Calculated properties

rev-vdW-DF2 predicts that γ′-gallium selenide (space group R3̄m) has a volume of 25 Å³/atom. As measured, GaSe (P63/mmc) has a volume of 24.13 Å³/atom (diffraction).
GGA-PBEsol predicts that SnCrO₂ (space group P6₃/mmc) has a shear modulus (Hill average) of 54.65 GPa, a Young's modulus (Hill average) of 145.8 GPa, an elastic constant C11 of 248.7 GPa, an elastic constant C12 of 109.2 GPa, an elastic constant C13 of 71.44 GPa and an elastic constant C33 of 315.2 GPa.
HSE gives NbNi6Ga (space group P-6m2) a calculated band gap of 0.0 eV.
r²SCAN+rVV10 gives PdGeS4 (space group P2/m) (at 2 GPa) a lowest optical phonon at the zone centre (negative if imaginary) of 128.6 cm⁻¹.